Computed values

compound  space group  functional  remark  result  experiment
orthorhombic Co3 La2 Mn1 Si4  C222, orthorhombic  r²SCAN  -  density 6.22 g/cm³; energy above competing phases 20 meV/atom; cohesive energy 5.02 eV/atom; states at Fermi level 0.50 per eV per atom  -
BaCa2Bi2  P-3m1  r²SCAN  -  density 5.17 g/cm³; energy above competing phases -54 meV/atom  -
monoclinic Cd1 Na1 O2 Rb1  C2/c, monoclinic  r²SCAN  -  net moment 0.0 μB per atom  -
cubic Cr1 F6 Rb2  Fm3̄m, cubic  r2SCAN+U  -  calculated band gap 1.2 eV  -
rhombohedral N2 Na1 Nb1  R3̄m, rhombohedral  r²SCAN  -  shear modulus 102.8 GPa; Young's modulus 249 GPa  -
orthorhombic Al1 Lu1 Pt1  Pnma, orthorhombic  r²SCAN  -  energy of formation -1.3 eV per atom  -
hexagonal C1 Cd1 F1 O3 Rb1  P6̄c2, hexagonal  HSE06  -  calculated least direct gap 5.00 eV  band gap = 5.35 eV (optical absorption edge)
monoclinic Ag1 B1 Cs2 Se4  Pc, monoclinic  r2SCAN+rVV10  -  energy of formation -0.7 eV per atom  -
triclinic C2 Ca1 Ni1  P1, triclinic  PBE  -  net moment 0.0 μB per atom  -
monoclinic Pb1 S4 Tl2 Zr1  C2/c, monoclinic  PBE  -  volume 26 Å³ per atom  volume = 25.31 Å³/atom (296 K, diffraction)
monoclinic VPSe₃ (vanadium phosphorus triselenide)  C2/m, monoclinic  r²SCAN  -  energy of formation -0.6 eV per atom  -
tetragonal Co1 Fe2 Ni1  I4/mmm, tetragonal  PBE  -  density 8.38 g/cm³; energy above competing phases 65 meV/atom; cohesive energy 4.91 eV/atom; states at Fermi level 1.00 per eV per atom  -
tetragonal P1 Pt2  I4/mmm, tetragonal  PBE  -  bulk modulus 187 GPa  -
SrHgGe  P63mc  PBE  -  density 7.24 g/cm³; energy above competing phases -5 meV/atom; cohesive energy 2.34 eV/atom; states at Fermi level 0.08 per eV per atom  -
orthorhombic Be1 Ga3 Hf2 Zr4  Amm2, orthorhombic  r²SCAN  -  volume 19 Å³ per atom  -
monoclinic B2 Lu4 O9  P2₁/c, monoclinic  PBE0  -  calculated band gap 7.3 eV  -
orthorhombic CsSrI₃ (cesium strontium iodide)  Cmcm, orthorhombic  r2SCAN+rVV10  -  density 4.29 g/cm³; energy above competing phases 0 meV/atom; cohesive energy 3.33 eV/atom  CsSrI3 (Cmcm): density = 4.25 g/cm³ (single crystal, Eu-doped)
cubic Cd1 H6 Ir1 Li1  F4̄3m, cubic  r²SCAN  -  volume 9 Å³ per atom  -
orthorhombic ordered BeSe₀.₆S₀.₄  Cmc2₁, orthorhombic  HSE06  -  volume 16 Å³ per atom  -
monoclinic O8 Tl1 V3  P2₁/m, monoclinic  r²SCAN  -  density 4.92 g/cm³; energy above competing phases -5 meV/atom; cohesive energy 5.57 eV/atom  -
orthorhombic Cl1 O3 Sr2 V1  Pmmn, orthorhombic  r2SCAN+U+rVV10  -  largest atomic moment 1.40 μB; magnetisation 0.00 T; lead of parallel spins over the best other order -41.8 meV per magnetic atom  -
hexagonal ordered CoGa₀.₅Al₂.₅  P6̄m2, hexagonal  PBE  -  calculated band gap 0.0 eV  -
rhombohedral F6 Ga2 Hf1  R3̄, rhombohedral  TASK  -  calculated excess of the least direct gap over the band gap in TASK 1.38 eV  -
LiFeS2  R3m  r²SCAN  -  energy of formation -0.8 eV per atom  -
orthorhombic Sm3 Tl5  Cmmm, orthorhombic  r²SCAN  4f moments left out  net moment 0.0 μB per atom  -
trigonal Au6 Cs4 S5  P31m, trigonal  PBE  -  energy of formation -0.7 eV per atom  -
rhombohedral As4 Cl1 Cs1 O6  R3̄m, rhombohedral  r2SCAN+rVV10  -  volume 22 Å³ per atom  -
orthorhombic Br3 Cd1 K1  Pnma, orthorhombic  HSEsol  -  net moment 0.0 μB per atom  -
tetragonal F6 Fe1 Ni1  P4/m, tetragonal  r2SCAN+U  -  energy above competing phases 39 meV/atom  -
trigonal In1 Se3 Si1  P3̄1m, trigonal  HSE06  -  calculated least direct gap 2.11 eV  -
rhombohedral Fe7 K1 O11  R3̄m, rhombohedral  r2SCAN+U  -  volume 11 Å³ per atom  -
tetragonal Fe1 Li1 P1  P4/nmm, tetragonal  r²SCAN  -  largest atomic moment 2.37 μB; magnetisation 0.00 T; size of the spin polarisation at Fermi level 0.0 %; lead of parallel spins over the best other order -168 meV per magnetic atom  -